First-principles data

ZnSiF6(01-12) surface [R-3, rhombohedral]
functional: HSE06, as a correction to r2SCAN+rVV10
HSE06 ionization potential: 11.86 eV
electron affinity χ of the lowest-energy surface calculated with HSE06: 3.24 eV

Ca3Ga4O9 [Cmm2]
functional: HSE06
cell volume per atom: 13.4 Å3/atom
observed: volume 13.39 Å³/atom (diffraction)

Ta2NbW2Re4(219) surface [I4/mmm, tetragonal]
functional: r2SCAN
work function Φ: 4.23 eV

MgHf6N3S6 [P-31m, trigonal]
functional: r2SCAN
calculated E_gap: 0.00 eV

CoRhGe2 [P21/m, monoclinic]
functional: r2SCAN
shear modulus: 83 GPa
Young's modulus: 213 GPa

CrB-type ScSi
functional: r2SCAN
shear modulus: 76 GPa
Young's modulus: 185 GPa

pyrochlore Cd2Ta2O7
functional: r2SCAN
formation enthalpy: -2.50 eV atom⁻¹

Ag2AlBO4 [I-4, tetragonal]
functional: r2SCAN
cell volume per atom: 10.9 Å3/atom

pyrite-type OsS2 [Pa-3, cubic]
functional: TASK
calculated difference between the minimum direct gap and the fundamental gap with the TASK functional: 0.32 eV

Ta3Au2C2 [R-3m, rhombohedral]
functional: r2SCAN
density: 16.12 g/cm^3
energy above the lowest-energy combination of other phases: 5 meV atom⁻¹
cohesive energy E_c: 7.02 eV atom⁻¹
DOS at E_F: 0.37 per eV per atom

NaMg4Ta9Zn2B24 [P6/mmm]
functional: r2SCAN
Wulff-averaged surface energy: 0.70 J/m²
area fraction of the dominant facet family in the Wulff shape: 72 %
flatness of the minimum-surface-energy crystal shape: 5.42
equilibrium crystal shape (ECS) elongation: 1
Wulff crystal sphericity: 0.60
formation energy of a 5 nm nanoparticle: -0.351 eV atom⁻¹

BaIrSb2(110) surface [Cmcm, orthorhombic]
functional: r2SCAN
surface energy γ: 0.67 J/m²

NaGa5O8 [P4332, cubic]
functional: HSE06
calculated E_gap: 4.38 eV

Dy3CdO2(BH4)2Br4F [P3, trigonal]
functional: r2SCAN+rVV10
density: 5.44 g/cm^3
energy above the lowest-energy combination of other phases: 68 meV atom⁻¹

Y3O3TeI [P4/nmm, tetragonal]
functional: r2SCAN
formation enthalpy: -3.16 eV atom⁻¹

Ta6NiOs(321) surface [Pm-3, cubic], without spin polarization
functional: r2SCAN
surface energy γ: 2.99 J/m²

CoNi3Ge4 [Pmn21, orthorhombic]
functional: r2SCAN
calculated E_gap: 0.00 eV

KVN2 [C2/c, monoclinic]
functional: r2SCAN+rVV10
cell volume per atom: 16.6 Å3/atom

Zn8In3Ga5O20 [R3m, rhombohedral], start: HSE06
functional: G₀W₀@HSE06
minimum direct G0W0 band gap (HSE06 starting point): 3.98 eV
excess of the smallest direct quasiparticle bandgap over the fundamental one in one-shot GW from HSE06: 0.01 eV

CsOs16Si14Sb2 [I4/mmm]
functional: r2SCAN
shear modulus: 78 GPa
Young's modulus: 196 GPa

ErBO3 [R-3c, rhombohedral]
functional: r2SCAN
cell volume per atom: 11.5 Å3/atom
observed: ErBO3 (C2/c): volume 10.79 Å³/atom (293 K, diffraction)

CsPrTeBr2 [Cmcm, orthorhombic]
functional: r2SCAN+rVV10
cell volume per atom: 38.5 Å3/atom

CePt4In [F-43m, cubic]
functional: r2SCAN
cell volume per atom: 18.4 Å3/atom

Sc2PN [P63/mmc, hexagonal]
functional: r2SCAN
cell volume per atom: 14.8 Å3/atom

Tl3LuAlCl15 [C2221, orthorhombic]
functional: r2SCAN
cell volume per atom: 31.2 Å3/atom

SrB2O3F2 [P321, trigonal]
functional: r2SCAN
cell volume per atom: 9.7 Å3/atom

BiSiTe3 [R-3, rhombohedral]
functional: r2SCAN+rVV10
density: 6.12 g/cm^3
energy above the lowest-energy combination of other phases: -39 meV atom⁻¹
cohesive energy E_c: 3.20 eV atom⁻¹

Mg8Ag7Bi [P4/mmm, tetragonal]
functional: r2SCAN
density: 6.29 g/cm^3
energy above the lowest-energy combination of other phases: 37 meV atom⁻¹
cohesive energy E_c: 2.44 eV atom⁻¹
DOS at E_F: 0.27 per eV per atom

Nd4Si2O7Te2Se [I41/amd, tetragonal]
functional: r2SCAN
cell volume per atom: 17.7 Å3/atom

In3SbO7 [P-1, triclinic]
functional: HSEsol
cell volume per atom: 11.9 Å3/atom

Sr3CdO4 [Pm-3m, cubic]
functional: HSE06
net spin moment: 0.00 μB/atom

PbS [C2/m]
functional: r2SCAN+rVV10
formation enthalpy: -0.60 eV atom⁻¹
observed: PbS (Fm-3m): formation enthalpy -23.5 kcal/mol, or -0.51 eV/atom (298 K)